compound & symmetry & case & method & remark & result & measured \\
\hline
Ge1 S2 & #92 & - & OFR2 & - & theoretical smallest direct gap 2.315 eV & - \\
Hf1 O8 Pb1 Sr4 & #10 & - & MS-B86bl & - & theoretical smallest direct gap 2.109 eV & - \\
Fe1 Mg1 Pt2 & #123 & - & DFT-r2SCAN & - & net moment 0.94 μB/atom & - \\
Pd2 Ta1 & #71 & -0.75% biaxial strain in the (100) plane & SCAN+rVV10 & - & volume 15.1 Å³/atom & unstrained Pd2 Ta1 (Immm): volume = 15.36 Å³/atom (diffraction) \\
KCN & Cc & - & evGW0@PBEsol & - & theoretical band gap 9.67 eV & - \\
Ag3 F2 H1 & #164 & on the lattice of Na3HF2 & MS0 & - & density of states within about 0.2 eV of the Fermi level 0.073 states/eV per atom & - \\
Au1 F1 & #141 & - & DFT-PBEsol & - & volume 18.4 Å³/atom & - \\
La2 Mg1 O6 Sn1 & #148 & - & PET-OMAD-S+D3(BJ) (machine-learned potential) & - & lowest optical phonon at the zone centre (negative if imaginary) 82.22 cm⁻¹ & - \\
Ca3 S1 Se2 & #164 & at 0.5 GPa & DFT-r2SCAN & without LO-TO splitting & top optical phonon 293 cm-1 & - \\
ordered Mo$_{1.5}$W$_{0.5}$O$_3$ & #146 & - & DFT-PBEsol & - & theoretical band gap 0.00 eV & - \\
CuPt-ordered In$_{0.5}$Al$_{0.5}$P & #160 & - & PET-OMat-S+D3(BJ) (machine-learned potential) & without LO-TO splitting & top optical phonon 424 cm-1 & - \\
Al1 Nb1 W1 & #74 & - & DFT-r2SCAN & - & phonon-limited resistivity at 300 K 48.4 μΩ cm & - \\
Ba2 O6 Ti1 Zr1 & #225 & +1.5% uniaxial strain along [111], other dimensions held & DFT-HSE06 & - & theoretical smallest direct gap 3.790 eV & - \\
zinc-blende AlAs & #216 & - & DFT-r2SCAN & - & volume 22.9 Å³/atom & volume = 22.67 Å³/atom (diffraction) \\
Al1 B2 Ga1 N4 & #38 & -1.5% biaxial strain in the (001) plane & PET-OMat-S (machine-learned potential) & - & volume 8.2 Å³/atom & - \\
Mn2FeZn & P4/mmm & - & LDA (VWN) & - & net moment 1.47 μB/atom & - \\